DFT results

1. hexagonal intermetallic CoCu (space group P-6m2): PET-OMat-S (machine-learned potential) shear modulus (Hill average) 65.24 GPa, Young's modulus (Hill average) 173.7 GPa, elastic constant C11 289.8 GPa, elastic constant C12 159.2 GPa, elastic constant C13 88.37 GPa, elastic constant C33 294.8 GPa
2. Ag2AlInCl8 (space group P-1): PBE+D3(BJ) (remark: doubtful) hole mass (harmonic mean over directions) 3.836 m_e
3. tetragonal ordered KAl<sub>0.5</sub>In<sub>0.5</sub>Te<sub>2</sub> (space group I-42m): PET-OMAD-S (machine-learned potential) shear modulus (Hill average) 12.32 GPa, Young's modulus (Hill average) 30.41 GPa, highest zone-centre vibration of the computed cell 293.1 cm⁻¹, energy of mixing from KInTe2 and KAlTe2 in the I4/mcm structure 2.908 meV/atom, Poisson's ratio (Hill average) 0.235, longitudinal speed of sound in a polycrystal 2.747 km/s
4. orthorhombic perovskite ScAlO<sub>3</sub>: r2SCAN calculated widest gap near the Fermi level 5.163 eV, calculated gap between filled and empty levels 5.163 eV
5. orthorhombic ordered Hf<sub>0.25</sub>Zr<sub>0.5</sub>Ti<sub>0.25</sub>N (space group Cmmm): PBE density of states within about 0.4 eV of the Fermi level 0.387 states/eV per atom
6. Sn2GeSi5 (space group Cm), P substituting for Si (site 8 of 10), 1 in 30: PET-MAD-S 1.6 (machine-learned potential) substitution energy 0.38 eV
7. NiPt (space group R-3m): PBE net magnetic moment 0.50 μB/atom; vs expt.: Ni0.5Pt0.5 (alloy, Fm-3m): saturation moment per atom 0.22 μB (average moment per atom)
8. orthorhombic Sb<sub>2</sub>S<sub>3</sub> (space group Pnma), freestanding sheet, 2 layers thick: PBE+D3(BJ) ionization energy 5.34 eV
9. graphite (C) (space group P6<sub>3</sub>/mmc): LDA volume 8.6 Å³/atom; vs expt.: volume 8.82 Å³/atom (diffraction)
10. Hf3ZrS5Se3 (space group Cm): PBE+D3(BJ) calculated widest gap near the Fermi level 0.424 eV, calculated gap between filled and empty levels 0.424 eV
11. wurtzite AlSb: MACE-MPA-0 (machine-learned potential) formation energy -0.17 eV/atom; vs expt.: AlSb (F-43m): formation enthalpy -50.2 kJ/mol
12. tetragonal NaAgTe (sodium silver telluride) (space group P4/nmm), neutral native tellurium interstitial, 24-atom simulation cell: HSE06@PBE calculated widest gap near the Fermi level 0.853 eV, calculated gap between filled and empty levels 0.853 eV
13. hexagonal Ag<sub>3</sub>Ge (silver germanide) (space group P-6m2): LDA volume 16.3 Å³/atom
14. orthorhombic TiNbSi<sub>4</sub> (titanium niobium silicide) (space group F222), (110) facet, film thickness 8.3 Å: PBEsol work function 4.28 eV
15. rhombohedral intermetallic CoPt (space group R-3m), (11-20) facet, film thickness 8.0 Å: LDA net magnetic moment 1.12 μB/atom
16. Cu2WP2Cl2 (space group Fmm2), sheet, 4 layers: PBE0 (remark: doubtful: the step to a band edge, which was taken from another method's bands, may not hold here) calculated band gap 0.00 eV
17. Ru2PAs (space group Pmc21): SevenNet-l3i5 (machine-learned potential) lowest optical phonon at the zone centre (negative if imaginary) 87.70 cm⁻¹
18. tetragonal SrPd<sub>2</sub>AsP (space group I4mm), neutral native strontium interstitial, 25-atom simulation cell: vdW-DF-cx density of states within about 0.4 eV of the Fermi level 0.334 states/eV per atom
19. orthorhombic ordered WS<sub>1.5</sub>Se<sub>0.5</sub> (space group Pmn2<sub>1</sub>), iodine incorporated on the selenium sublattice, on 1 of 4 sublattice sites: PBE0 (remark: doubtful) net spin moment of the cell 1 μB
20. monoclinic ordered W<sub>0.5</sub>Mo<sub>0.5</sub>Se<sub>2</sub> (space group C2/m), freestanding sheet, number of layers: 1: PBE+D3(BJ) electron affinity 3.65 eV
21. tetragonal intermetallic LuCu<sub>5</sub> (space group I-4m2), zirconium incorporated on the lutetium sublattice, (001)-oriented, in-plane biaxial strain of -2%, 1 of 4 sites doped: PBEsol lattice constant a 4.776 Å, lattice constant c 6.951 Å, mean distance from the doped site to its 16 nearest neighbours 2.838 Å, change in volume per atom -0.604 %
22. defect chalcopyrite ZnGa<sub>2</sub>Te<sub>4</sub>: SevenNet-l3i5 (machine-learned potential) formation energy -0.40 eV/atom
23. Y2O3, (0001) film, about 10 Å thick, with Al for the outermost Y: PBEsol electron affinity 2.20 eV
24. trigonal PbSi<sub>5</sub>Ge<sub>6</sub> (space group P3m1), bismuth incorporated on the silicon sublattice (site 3 of 5), with 6.67% bismuth: r2SCAN lattice constant a 4.037 Å, lattice constant c 19.89 Å, mean distance from the doped site to its 4 nearest neighbours 2.748 Å, change in volume per atom 2.737 %